First-principles data

Formula	Space group	Case	Method	Remark	Result	experimental value
RuPd3Ge4	Pm	+3% biaxial strain in the (001) plane, other dimensions held	LDA	-	density of states within about 0.2 eV of the Fermi level 0.425 states/eV per atom	-
Mn3STe2	P3m1	-	MACE-MPA-0 (machine-learned potential)	-	bulk modulus 36 GPa	-
In₂GeS₅	P1, No. 1	-	PBEsol+D3	-	calculated band gap 1.71 eV	-
RbCs₃OBr₂	Immm, No. 71	-	LDA	-	volume 36.7 Å³ per atom	-
SrB2PbO6	R-3	-	r2SCAN	-	volume 12.7 Å³ per atom	-
SnHf₄S₉Se	P3m1, No. 156	under 6 GPa pressure	TASK	-	mean electron effective mass 0.52 electron masses	-
Au₄Ni	Immm, No. 71	lattice fixed to that of PdAu₄	r2SCAN	-	mean distance to the nearest neighbour 2.769 Å; mean distance from the Ni site to its 12 nearest neighbours 2.841 Å	-
MgNb3Ir2NiIn2	Amm2	-	HSE06	-	calculated band gap 0.00 eV	-
BaCuPS4	I-4	+4.5% biaxial strain in the (001) plane	HSE06	-	strain normal to the (001) plane -8.123 %	-
SiPdGe	Pnma, No. 62	-	PET-OMat-S (machine-learned potential)	-	formation energy -0.16 eV per atom	-
CuNb	P4/mmm, No. 123	-	LDA	-	volume 14.0 Å³ per atom	-
TaNaO₃	Pm3̄m, No. 221	lattice fixed to that of NaUO₃	HSE06	-	calculated smallest direct gap 3.748 eV	unstrained TaNaO3 (orthorhombic, Pnma): band gap = 4.1 eV (direct)
Mn5In	Cmmm	-	PBEsol	-	volume 12.3 Å³ per atom	-
RuTa₇	Im3̄m, No. 229	-	HSE12s	-	calculated band gap 0.00 eV	-
AgHg2AlSe4	I-42m	-	PET-OMat-S (machine-learned potential)	-	bulk modulus 46 GPa	-
6R-TaSe2	R3m	at 1.5 GPa	r2SCAN+D3(BJ)	-	volume 21.2 Å³ per atom	TaSe2 (P63/mmc) at ambient pressure: volume = 21.75 Å³/atom (diffraction)
RhIr₂Cr	P4/mmm, No. 123	-	PET-OMat-S (machine-learned potential)	without LO-TO splitting	highest zone-center phonon frequency 219 cm⁻¹	-
TiSiGe	Amm2, No. 38	(010) biaxial strain, ε = +1.5%	r2SCAN	-	longest distance from Ge to its first shell of neighbours 3.311 Å; strain normal to the (010) plane -0.838 %	-
HfZrW2Si2	Amm2	-	r2SCAN	-	volume 16.8 Å³ per atom	-
Sc8AlInBi2N4	Imm2	-	PBEsol	-	density of states within about 0.4 eV of the Fermi level 0.485 states/eV per atom	-
Ti₃S₃SeTe₂	Cm, No. 8	-	HSE06+D3(BJ)	-	calculated band gap 0.72 eV	-
Ti2ScN	P63/mmc	-	MACE-MPA-0 (machine-learned potential)	without LO-TO splitting	highest zone-center phonon frequency 504 cm⁻¹	-
GaInNa₂Te₄	Pmm2, No. 25	-	PBE0	-	calculated band gap 1.91 eV	-
Fe₂YLaCSi₂	Cm, No. 8	uniaxially strained by +2.4% along [010]	HSE03	-	density of states within about 0.2 eV of the Fermi level 0.331 states/eV per atom; energy relative to the unstrained cell 6.345 meV/atom; uniaxial stress, positive in tension 5.172 GPa	-